First-principles data

Task: estimate the hybrid DFT (HSE06) result for GeBi2Te4 in R-3m.
Answer: theoretical minimum direct energy gap 1.035 eV
When GeBi2Te4 (R-3m) is measured, the band gap is 0.2 eV.

Task: estimate the DFT-LDA result for La2AsTe in R-3m (+1% biaxial strain in the (11-20) plane).
Answer: wavenumber of the lowest-lying optical phonon at the Brillouin zone centre (negative if imaginary) 99.77 cm-1

Q: What does DFT (PBEsol) give for VPd7 in I4/mmm (+2% uniaxial strain along [110])?
A: The average volume per atom is 14.4 Å³ per atom.

Task: estimate the PBEsol+D3(BJ) result for 3R-InSe (-3% uniaxial strain along [1-100]).
Answer: average volume per atom 27.6 Å³ per atom

Q: What does DFT (r2SCAN) give for ScZr3Ga2 in P-4m2?
A: The formation energy per atom is -0.46 eV per atom.

Q: What does optB88-vdW give for Ta2TiW3 in Cmmm?
A: The density of states within about 0.2 eV of the Fermi energy is 1.037 states/eV per atom.

Task: estimate the DFT (PBEsol) result for NaCdPS4 in I-4 (remark: without LO-TO splitting).
Answer: highest optical phonon frequency at Γ 541 cm-1

Q: What does DFT-LDA give for CaMg2As2 in P-3m1?
A: The wavenumber of the lowest-lying optical phonon at the Brillouin zone centre (negative if imaginary) is 113.2 cm-1.